At the AM05 level, ordered Cd0.6Hg0.4Se0.4Te0.6 (Cm, #8) (remark: doubtful: it includes the strain energy of another functional's geometry) shows a ΔHf of -0.3 eV/atom.
At the DFT-PBEsol level, a (100) film of V4N3 (about 8 Å thick) shows a DOS within ~0.2 eV of EF of 0.789 states/eV per atom.
At the DFT-PBEsol level, a neutral B vacancy (site 3 of 3) in Mo2Ir3B5 (Imm2, #44) (periodic cell with 50 atoms) shows a DOS within ~0.4 eV of EF of 0.358 states/eV per atom.
At the DFT (r2SCAN) level, HfNi2Cu3 (P6/mmm) shows a DOS within ~0.4 eV of EF of 0.528 states/eV per atom.
According to mBEEF, a neutral H vacancy in K3H2F (I4/mmm, #139) (periodic cell with 30 atoms) has a calculated width of the largest electronic gap close to EF of 2.643 eV and a calculated energy separation between the highest filled and lowest empty states of 0.648 eV.
According to hybrid DFT (HSE06), the (010) surface of MgBe2S3 (Cc, #9) (film 10.9 angstroms in thickness) has a calculated direct band gap of 4.406 eV.
According to rMS-RPBEl, a neutral Te self-interstitial in Ba2Bi2O2Te3 (C2/m, #12) (vs. pure elements, 27 atoms/cell) (remark: doubtful: it includes the strain energy of another functional's geometry) has a formation energy E_f of 2.1 eV.
According to DFT (r2SCAN), Mn incorporated on the Ti sublattice in antiferrodistortive strontium titanium oxide (1-in-8 replacement) has a net spin magnetic moment per cell of 3 μ_B and a largest local spin magnetic moment μ_spin of 2.579 μ_B.
At the SevenNet-0 (machine-learned potential) level, Ge2SnN4 (R3m, #160) shows a Debye temperature ΘD from the average sound velocity of 530.4 K.
At the PET-MAD-S 1.6 (machine-learned potential) level, ordered AlAs0.125P0.375Sb0.5 (R-3m, #166) shows a ΔHf of -0.1 eV/atom.
According to DFT-PBEsol, NpOSe (P4/nmm) has a volume per atom of 17 Å^3/atom. Experimentally, NpOSe (P4/nmm) has a volume of 17.31 Å³/atom (100 K, diffraction).
According to TM, a two-dimensional crystal of CaGe2P2 (R-3m, #166) (1 monolayer) (remark: doubtful: it includes the strain energy of another functional's geometry) has a ΔHf of -0.4 eV/atom.